Calculated properties

formula	space group	case	functional	remark	result	observed
LiFe6Ge4	R-3m	-	LAK	-	magnetization M 1.3 μ_B/atom	-
rock-salt PbSe	Fm-3m, no. 225	neutral interstitial lithium atom, supercell size: 32 atoms	DFT-PBE	-	maximum host-atom displacement 0.312 Å	-
potassium nickel selenide (KNi2Se2)	I4/mmm, no. 139	neutral potassium monovacancy, supercell size: 25 atoms	DFT-PBEsol	-	near-Fermi-level density of states (DOS, window half-width ≈ 0.4 eV) 1.079 states/eV per atom	-
tin lead silicide (Sn2PbSi)	P21/m, no. 11	(0 1 0) facet, film thickness 8.9 Å	DFT (LDA)	doubtful: it includes the strain energy of another functional's geometry	surface energy σ 0.8 J/m^2	-
BiSbBr6	C2, no. 5	isolated sheet, 2-layer stack	PBE+D3(BJ)	-	average distance from each atom to its closest neighbor 2.836 Å; out-of-plane distance between the outermost atoms 9.790 Å; average interlayer spacing 6.455 Å	-
scandium indium aluminum oxide (ScIn2AlO6)	R3, no. 146	-	MACE-MPA-0+D3(BJ) (machine-learned potential)	-	C44 77.97 GPa; Poisson's ratio ν_H in the Hill approximation 0.300	-
Cd3CoSe4	Amm2	-	DFT-PBE	-	magnetization M 0.4 μ_B/atom	-
zinc-blende ZnS	-	(1 1 0) facet, film thickness 17.0 Å	PBEsol+D3(BJ)	-	E_vac − E_CBM 3.8 eV	electron affinity 3.8 eV ((110) face, photoemission ionisation energy minus band gap)
potassium iron arsenide (KFe2As2)	I4/mmm, no. 139	(1 0 1) facet, film thickness 7.2 Å	PET-OMat-S (machine-learned potential)	-	surface energy σ 0.8 J/m^2	-
Sn3GeSi2N8	Pm, no. 6	carbon at the nitrogen position (site 2 of 8), doped with 12.5% carbon	DFT-PBEsol	-	length of lattice vector a 8.445 Å; lattice parameter b 3.149 Å; unit-cell parameter c 8.462 Å; average of the 3 shortest interatomic distances from the doping site 2.046 Å; ΔV_atom/V_atom 1.568 %	-
zirconium rhenium silicide (ZrReSi)	P-62m, no. 189	(10-10) facet, film thickness 6.0 Å	DFT-r2SCAN	-	work function φ 4.0 eV	-
alpha-NaS	-	(10-10) facet, film thickness 11.0 Å	PBE0@PBE	-	calculated minimum vertical band gap 2.879 eV	-
BSb	Fmm2, no. 42	isolated sheet, 3-layer stack	DFT (LDA)	doubtful: the cells may differ in a second way, such as a distortion that only some of them made, so their differences needn't come from the stated change	calculated minimum vertical band gap 0.179 eV	-
indium gallium aluminum arsenide (In2GaAlAs4)	R3m, no. 160	neutral antisite gallium on the arsenic sublattice (next to 1 Al and 3 In), relative to the pure elements, supercell of 32 atoms	DFT-r2SCAN	doubtful	formation energy E_f 2.1 eV	-
In4PAsSb2	R3m, no. 160	neutral antisite phosphorus on the antimony sublattice (site 2 of 2), relative to the pure elements, supercell of 32 atoms	DFT-r2SCAN	doubtful: it includes the strain energy of another functional's geometry	formation energy E_f -0.3 eV	-
calcium magnesium fluoride (CaMgF4)	Cmmm, no. 65	(0 1 0) facet, film thickness 7.1 Å	PBE+D3	doubtful: the cell isn't fully relaxed	E_vac − E_CBM 2.7 eV	-
scandium aluminum nitride (ScAlN2)	P3m1, no. 156	(11-20) facet, film thickness 8.3 Å	DFT (LDA)	-	calculated energy gap 2.1 eV	-
Sn2SiGe5	P3m1	-	DFT-PBE	-	formation energy from the elements 0.1 eV per atom	-
tin platinum selenide (SnPtSe4)	P2/m, no. 10	isolated sheet, 2-layer stack	WC	-	VBM depth below vacuum 5.3 eV	-
zinc-blende SnC	F-43m	(110) surface, 9.0 Å film, hydrogen-capped	DFT-PBE	-	E_vac − E_CBM 2.8 eV	-
Li-Gd-Ag compound Li3GdAg4	Im-3m, no. 229	-	PET-OMat-S (machine-learned potential)	-	formation energy from the elements -0.1 eV per atom	-
ZrTi4N5	Immm	(001) surface, 22.7 Å film	DFT-PBEsol	-	surface energy σ 2.9 J/m^2	-
CsICl2	R-3m, no. 166	(11-20) facet, film thickness 9.0 Å	DFT (LDA)	-	surface energy σ 0.1 J/m^2	-
Ga2Al3P2As3	R3m, no. 160	(11-20) facet, film thickness 7.9 Å	PET-OMAD-S+D3(BJ) (machine-learned potential)	-	surface energy σ 1.1 J/m^2	-
Fe-Pt-Ni compound FePt2Ni	P4/mmm, no. 123	-	MACE-MPA-0 (machine-learned potential)	-	formation energy from the elements -0.2 eV per atom	-
tetragonal BaTiO3	P4mm	-	DFT-PBE	-	highest Γ-point phonon frequency of the simulation cell 749.6 cm⁻¹	-
InGa3SeS3	P3m1	P substituting for Se, 1 in 4	SevenNet-l3i5+D3(BJ) (machine-learned potential)	-	substitution energy E_sub 1.4 eV	-
InGaN2	P3m1	(11-20) surface, 6.7 Å film	HSE06@PBE	-	calculated minimum vertical band gap 1.833 eV	In0.5Ga0.5N (alloy, wurtzite, P63mc): band gap 1.75 eV (film, 295 K, optical absorption)
LiCo2	P63/mmc	neutral Li-on-Co antisite (site 1 of 2), 36-atom cell	DFT-PBEsol	-	average outward displacement of the defect's nearest neighbors 0.051 Å; maximum host-atom displacement 0.068 Å	-
ZrSi2-type HfSi2	-	(1 1 0) facet, film thickness 3.6 Å	PW91	-	work function φ 2.9 eV	HfSi2 (Cmcm): work function 4.51 eV (298 K)
Tl2O	R-3m	sheet, 4 layers	DFT-r2SCAN	-	VBM depth below vacuum 4.9 eV	-
strontium copper oxide (Sr2CuO3)	Immm, no. 71	(0 0 1) facet, film thickness 19.1 Å	DFT-PBEsol	-	work function φ 2.3 eV	-